Simulation summary

Q: What does MACE-MPA-0 (machine-learned potential) give for Co3Al2 [R-3m] (remark: without LO-TO splitting)?
A: The ω_max(Γ) is 349 cm^-1.

Q: What does PBE0 give for In2Al3P5 [I-4m2] (at 1 GPa) (remark: without LO-TO splitting)?
A: The ω_max(Γ) is 464 cm^-1.

Q: What does PBEsol give for Ta6NiPt3 [Amm2] (-1.5% biaxial strain in the (100) plane) (remark: without LO-TO splitting)?
A: The ω_max(Γ) is 193 cm^-1.

Task: estimate the PET-OMat-S (machine-learned potential) result for Mg6SeTe5 [R3] ((10-10) plane strained biaxially by +3%) (remark: without LO-TO splitting).
Answer: ω_max(Γ) 256 cm^-1

Q: What does PBEsol give for zircon-type yttrium orthovanadate (remark: without LO-TO splitting)?
A: The ω_max(Γ) is 900 cm^-1.
Experiment gives it a highest zone-centre phonon of 891 cm⁻¹ (powder, FT-Raman).

Task: estimate the PET-OMat-S (machine-learned potential) result for C16 Zr2Ni [I4/mcm] (uniaxial [110] strain of +1.5%) (remark: without LO-TO splitting).
Answer: ω_max(Γ) 206 cm^-1

Task: estimate the r2SCAN+D3(BJ)-ATM result for SnSiO4 [Pnc2] (remark: without LO-TO splitting).
Answer: ω_max(Γ) 840 cm^-1

Task: estimate the SevenNet-l3i5 (machine-learned potential) result for CaZrPd2 [P4/mmm] (remark: without LO-TO splitting).
Answer: ω_max(Γ) 187 cm^-1